First-principles data

r2SCAN predicts that ordered Sc0.4Ga0.6N [#194] has a magnetic moment per atom of 0.0 μ_B/atom.

r2SCAN gives MoMn3Si2C2 [#156] a shear modulus G of 94 GPa and a Young's modulus of 244 GPa.

r2SCAN gives KTcAs [#129] a maximum on-site magnetic moment of 0.65 μ_B, a net magnetization of 0.11 T, a spin polarization ratio at the Fermi energy (absolute value) of 30 % and a lowest energy among non-FM spin configurations, referenced to FM of 14 meV per magnetic atom.

r2SCAN gives CuScO [#146] a ΔHf of -2.1 eV/atom.

r2SCAN predicts that Th3TlC [#221] has a ρ of 11.46 g/cm3, an energy relative to the most stable decomposition products of 26 meV atom⁻¹, a cohesive energy of 5.81 eV/atom and a N(EF) of 0.87 per eV per atom.

AFQMC on cohesion (against r2SCAN) predicts that CGSe (CuGaSe2) [#115] has an AFQMC correction to E_coh of 0.03 eV/atom.

r2SCAN+U gives Ni2WO6 [#143] a volume per atom of 13 Å³ per atom.

r2SCAN gives NiPdGe [#62] a shear modulus G of 49 GPa and a Young's modulus of 135 GPa.

r2SCAN+rVV10 gives Cu2MgSnS4 [Pmn21] a shear modulus G of 25 GPa and a Young's modulus of 68 GPa.

r2SCAN+U gives CaCuO2 [I41/amd] a bulk modulus B of 138 GPa. Measurements on CaCuO2 (P4/mmm) find a bulk modulus of 96 GPa.

r2SCAN gives Ba3V4Ag3 [#11] a ΔHf of 0.1 eV/atom.

r2SCAN+U gives MnScTiO5 [#61] a ρ of 3.92 g/cm3 and an energy relative to the most stable decomposition products of 21 meV atom⁻¹.

r2SCAN predicts that Pd7In5 [Immm] has a shear modulus G of 29 GPa and a Young's modulus of 81 GPa.

r2SCAN+rVV10 gives WSbO5 [P21] a magnetic moment per atom of 0.0 μ_B/atom.

r2SCAN predicts that Ga4ZrO8 [#166] has a ρ of 5.73 g/cm3 and a cohesive energy of 5.26 eV/atom.

r2SCAN predicts that AuInHfO5 [#4] has a magnetic moment per atom of 0.0 μ_B/atom.

r2SCAN predicts that Nb3N2 [#162] has a volume per atom of 12 Å³ per atom.

r2SCAN gives ScGaAl2O6 [#146] a magnetic moment per atom of 0.0 μ_B/atom.

r2SCAN+rVV10 gives TcCCl7 [#14] a ΔHf of -0.7 eV/atom.

diffusion Monte Carlo on cohesion (with LDA's fixed nodes, against r2SCAN) gives CaCl2F8 [#15] a cohesive energy correction ΔE_coh from diffusion quantum Monte Carlo of -0.24 eV/atom.

HSE06 predicts that V3O4 [#109] has an average altermagnetic spin splitting (HSE06) of 0.083 eV.

r2SCAN+rVV10 predicts that the CsFeTe2(103) surface [#119] (remark: perhaps lowered by a distortion) has a surface energy of 0.5 J/m2.

r2SCAN predicts that divanadium phosphide (V2P) [#58] (spin polarization neglected) has a shear modulus G of 120 GPa and a Young's modulus of 303 GPa.

r2SCAN gives the (031) surface of Cr2FeP3 [Pnma] a workfunction of 5.2 eV.

r2SCAN+U gives Fe3GaO4F4 [#11] a shear modulus G of 67 GPa and a Young's modulus of 174 GPa.

r2SCAN+rVV10 predicts that Ho2(SO4)3 [Pbcn] has a ΔHf of -2.4 eV/atom.

r2SCAN predicts that the BaSc2Se4(011) surface [#10] has a surface energy of 0.5 J/m2.

r2SCAN predicts that HfMo2Mn [#129] has a maximum on-site magnetic moment of 3.42 μ_B, a net magnetization of 0.00 T, a spin polarization ratio at the Fermi energy (absolute value) of 0.00 % and a lowest energy among non-FM spin configurations, referenced to FM of -55 meV per magnetic atom.

a learned potential, on a structure that the potential relaxed and DFT didn't gives TiW4SiB2 [I4/mcm] a volume of the MLFF-optimized structure without DFT optimization of 12.41 Å³ per atom, a formation energy from a machine-learning potential on its own relaxed structure without DFT relaxation of -0.439 eV/atom and a MLIP energy above competing phases (MLIP-relaxed structure, no DFT relaxation) of 11 meV atom⁻¹.

r2SCANh gives Li2B3O4N [#36] a ΔHf of -2.3 eV/atom.

r2SCAN predicts that Mn2FeGe [Cmcm] has a magnetic moment per atom of 2.1 μ_B/atom.

r2SCAN gives Co2Hf2NbN5 [P21/m] a volume per atom of 11 Å³ per atom.